compound & space group & functional & remark & net magnetic moment [μB/atom] & expt. \\
\hline
CdGa$_{6}$GeAs$_{8}$ & No. 44 & r²SCAN+rVV10 & - & 0.00 & - \\
SrBiCoSbO$_{6}$ & No. 4 & r²SCAN+U & - & 0.00 & - \\
BaB$_{6}$O & No. 123 & DFT (r2SCAN) & - & 0.00 & - \\
Sc$_{2}$ZnAl$_{3}$ & No. 69 & DFT (r2SCAN) & - & 0.00 & - \\
FeSi3 & Cmcm & DFT (r2SCAN) & - & 0.00 & - \\
Ba2AgC & C2 & DFT (r2SCAN) & - & 0.00 & - \\
ZnAuF3 & P21/c & DFT (r2SCAN) & the magnetic order is undecided & 0.05 & - \\
MnCoB & No. 62 & DFT-PBEsol & - & 0.00 & - \\
Th4Pt4CdPb & P4/m & DFT (r2SCAN) & - & 0.00 & - \\
NaCoH$_{4}$ & No. 63 & DFT (r2SCAN) & - & 0.00 & - \\
CuHgPCl & No. 65 & r²SCAN+rVV10 & - & 0.00 & - \\
calcite-type AlBO$_{3}$ & - & DFT (r2SCAN) & - & 0.00 & - \\
YCoC & No. 131 & DFT-PBEsol & the magnetic order is undecided & 0.12 & - \\
Ni$_{3}$GaP$_{3}$ & No. 25 & r²SCAN+rVV10 & - & 0.00 & - \\
Cu$_{2}$ZrO$_{3}$ & No. 139 & DFT (r2SCAN) & - & 0.00 & - \\
ZrRuF8 & Cccm & r²SCAN+rVV10 & - & 0.00 & - \\
BaVC & Cm & DFT (r2SCAN) & the magnetic order is undecided & 0.03 & - \\
ZrWC2 & P4/mmm & DFT (r2SCAN) & - & 0.00 & - \\
NaYV$_{2}$O$_{6}$ & No. 26 & DFT (r2SCAN) & the magnetic order is undecided & 0.00 & - \\
Al$_{2}$Sn$_{3}$N$_{4}$ & No. 164 & r²SCAN+rVV10 & - & 0.00 & - \\
Li$_{2}$(B$_{2}$H$_{7}$)(BH$_{4}$) & No. 1 & DFT (r2SCAN) & - & 0.00 & - \\
V7Mn8Ge & Pm-3m & DFT (r2SCAN) & - & 0.33 & - \\
In$_{7}$Ge$_{3}$ & No. 12 & DFT (r2SCAN) & - & 0.00 & - \\
TaNiB & Cmcm & revTPSS & - & 0.00 & - \\
Ag$_{2}$ZnSnS$_{3}$ & No. 46 & r²SCAN+rVV10 & - & 0.00 & - \\
VAu$_{5}$BeSb$_{3}$ & No. 51 & r²SCAN+rVV10 & - & 0.00 & - \\
C2 Gd1 W1 & Pnma, #62 & DFT (r2SCAN) & the magnetic order is undecided & 0.00 & - \\
ScFe$_{2}$ & No. 227 & DFT (r2SCAN) & - & 1.11 & ScFe2 (P63/mmc): net moment 0.773 μB/atom (at 4 K, from magnetisation isotherms, on a powder) \\
antiperovskite Ca$_{3}$SnO & - & r²SCAN+rVV10 & - & 0.00 & - \\
CuAl$_{3}$O$_{6}$ & No. 33 & DFT (r2SCAN) & - & 0.00 & - \\
CuFe$_{5}$N$_{4}$ & No. 12 & DFT (r2SCAN) & - & 0.00 & - \\
Sr2SbF & Cmce & DFT (r2SCAN) & - & 0.00 & - \\